Computed values

iron zirconium germanide (Fe2ZrGe) (Fm-3m, cubic) | r2SCAN | largest spin magnetic moment in an atom-centered sphere: 2.02 μB
KFeGe2O6 (C2/c, monoclinic) | r²SCAN+U | largest spin magnetic moment in an atom-centered sphere: 4.00 μB
intermetallic Y4Fe4In (C2/m, monoclinic) | r2SCAN | largest spin magnetic moment in an atom-centered sphere: 2.55 μB
potassium lithium chromium hydride (K2LiCrH6) (P-3m1, trigonal) | r2SCAN | largest spin magnetic moment in an atom-centered sphere: 2.13 μB
intermetallic Ti2IrIn (P4/mmm, tetragonal) | r2SCAN | largest spin magnetic moment in an atom-centered sphere: 0.56 μB
intermetallic NiIr5 (Cm, monoclinic) | r2SCAN | largest spin magnetic moment in an atom-centered sphere: 0.76 μB
yttrium copper oxide (YCu7O12) (Im-3, cubic) | r2SCAN | largest spin magnetic moment in an atom-centered sphere: 0.76 μB | altermagnetic stabilisation energy, min E_other − min EAM: -67 meV per magnetic atom
CsYMnTe3 (Cmcm) | r²SCAN+rVV10 | largest spin magnetic moment in an atom-centered sphere: 4.26 μB
silver mercury fluoride (Ag2HgF5) (C2/c, monoclinic) | r2SCAN | largest spin magnetic moment in an atom-centered sphere: 0.29 μB
copper indium iridium oxide (Cu2InIrO6) (C2/c, monoclinic) | r²SCAN+U | largest spin magnetic moment in an atom-centered sphere: 0.44 μB | altermagnetic stabilisation energy, min E_other − min EAM: -17 meV per magnetic atom
niobium manganese silicide (Nb4Mn2Si5) (Ibam, orthorhombic) | r2SCAN | largest spin magnetic moment in an atom-centered sphere: 2.70 μB | altermagnetic stabilisation energy, min E_other − min EAM: -363 meV per magnetic atom
silver fluoride (Ag5F7) (P-1, triclinic) | r2SCAN | largest spin magnetic moment in an atom-centered sphere: 0.45 μB
FeNi2AuN (P4/mmm) | r2SCAN | largest spin magnetic moment in an atom-centered sphere: 2.74 μB
Cr4GeAsN2 (P-6m2, hexagonal) | r2SCAN | largest spin magnetic moment in an atom-centered sphere: 2.47 μB
FrMnMo2O8 (C2/m) | r²SCAN+U | largest spin magnetic moment in an atom-centered sphere: 3.33 μB
intermetallic Sc7Sn (Fm-3m, cubic) | r2SCAN | largest spin magnetic moment in an atom-centered sphere: 0.49 μB
intermetallic Zr3Co2AuAl3 (P-62m, hexagonal) | r2SCAN | largest spin magnetic moment in an atom-centered sphere: 1.27 μB | average spin splitting in the highest 1 eV of occupied states: 0.013 eV | splitting between spin-up and spin-down bands averaged over the bottom 1 eV of empty states: 0.013 eV | maximal spin polarization P of the charge current: 0.0 % | altermagnetic stabilisation energy, min E_other − min EAM: 28 meV per magnetic atom
Cu2FeOCl2 (Cmc21, orthorhombic) | r²SCAN+U | largest spin magnetic moment in an atom-centered sphere: 3.17 μB | average spin splitting in the highest 1 eV of occupied states: 0.019 eV | splitting between spin-up and spin-down bands averaged over the bottom 1 eV of empty states: 0.058 eV | altermagnetic stabilisation energy, min E_other − min EAM: -0.1 meV per magnetic atom
cesium copper tin fluoride (Cs2Cu3SnF12) (P21/c, monoclinic) | r²SCAN+U | largest spin magnetic moment in an atom-centered sphere: 0.80 μB | average spin splitting in the highest 1 eV of occupied states: 0.012 eV | splitting between spin-up and spin-down bands averaged over the bottom 1 eV of empty states: 0.004 eV | altermagnetic stabilisation energy, min E_other − min EAM: 0.0 meV per magnetic atom [experimental value: ordered moment 0.52 μB (monoclinic low-temperature phase, for Cu, 10 K, neutron powder diffraction)]
strontium zinc iridium oxide (SrZnIrO5) (C2/c, monoclinic) | r2SCAN | largest spin magnetic moment in an atom-centered sphere: 1.03 μB | altermagnetic stabilisation energy, min E_other − min EAM: -24 meV per magnetic atom
Mn2Ru(CN)6 (manganese(II) hexacyanoruthenate(II)) (P-31m, trigonal) | r2SCAN | largest spin magnetic moment in an atom-centered sphere: 4.23 μB
intermetallic FeCo4Al5 (P4/mmm, tetragonal) | r2SCAN | largest spin magnetic moment in an atom-centered sphere: 2.08 μB
nickel palladium fluoride (NiPd2F8) (C2/m, monoclinic) | r²SCAN+U | largest spin magnetic moment in an atom-centered sphere: 1.71 μB
intermetallic Cr3Fe4 (I4/mmm, tetragonal) | r2SCAN | largest spin magnetic moment in an atom-centered sphere: 2.76 μB
potassium plutonium tin sulfide (K2PuSnS4) (P2/m, monoclinic) | r²SCAN+rVV10 | largest spin magnetic moment in an atom-centered sphere: 4.28 μB
Ag2SiF8 (C2/m, monoclinic) | r2SCAN | largest spin magnetic moment in an atom-centered sphere: 0.53 μB
intermetallic Sc6ZrSn (P4/mmm, tetragonal) | r2SCAN | largest spin magnetic moment in an atom-centered sphere: 0.38 μB
barium aluminum uranium oxide (BaAlUO5) (C2/c, monoclinic) | r²SCAN+U | largest spin magnetic moment in an atom-centered sphere: 0.89 μB | average spin splitting in the highest 1 eV of occupied states: 0.003 eV | splitting between spin-up and spin-down bands averaged over the bottom 1 eV of empty states: 0.022 eV | altermagnetic stabilisation energy, min E_other − min EAM: -0.1 meV per magnetic atom
niobium tungsten selenide (Nb3WSe8) (Cm, monoclinic) | r²SCAN+rVV10 | largest spin magnetic moment in an atom-centered sphere: 0.50 μB
potassium neptunium tin selenide (K3NpSn2Se6) (C2/m, monoclinic) | r²SCAN+rVV10 | largest spin magnetic moment in an atom-centered sphere: 3.08 μB
K2NbI4Br2 (C2/m, monoclinic) | r²SCAN+rVV10 | largest spin magnetic moment in an atom-centered sphere: 0.68 μB
intermetallic MnCu2Zn8 (P-1, triclinic) | r2SCAN | largest spin magnetic moment in an atom-centered sphere: 3.64 μB